Calculated properties

We ran GW (G0W0 from PBE) on CdS (P6_3/mmc) (at p = 3 GPa) and found that its calculated smallest direct gap is 1.350 eV. Experimentally, CdS (P63mc) at ambient pressure has a band gap of 2.58 eV (at 1.3 K).

When rhombohedral LaAlO3 (at p = 6 GPa) is calculated with DFT-HSE06, the calculated smallest direct gap is 5.509 eV. When LaAlO3 (perovskite, R-3c) at ambient pressure is measured, the band gap is 5.6 eV.